Simulation summary

β-Sn (space group I41/amd) was studied in DFT-PBE, where its volume equals 28.3 Å³/atom. When Sn (I41/amd) is measured, the volume is 27.06 Å³/atom (298 K, diffraction).
monoclinic CaV2O6 (space group C2/m) was studied in DFT-PBEsol, where its volume equals 14.5 Å³/atom.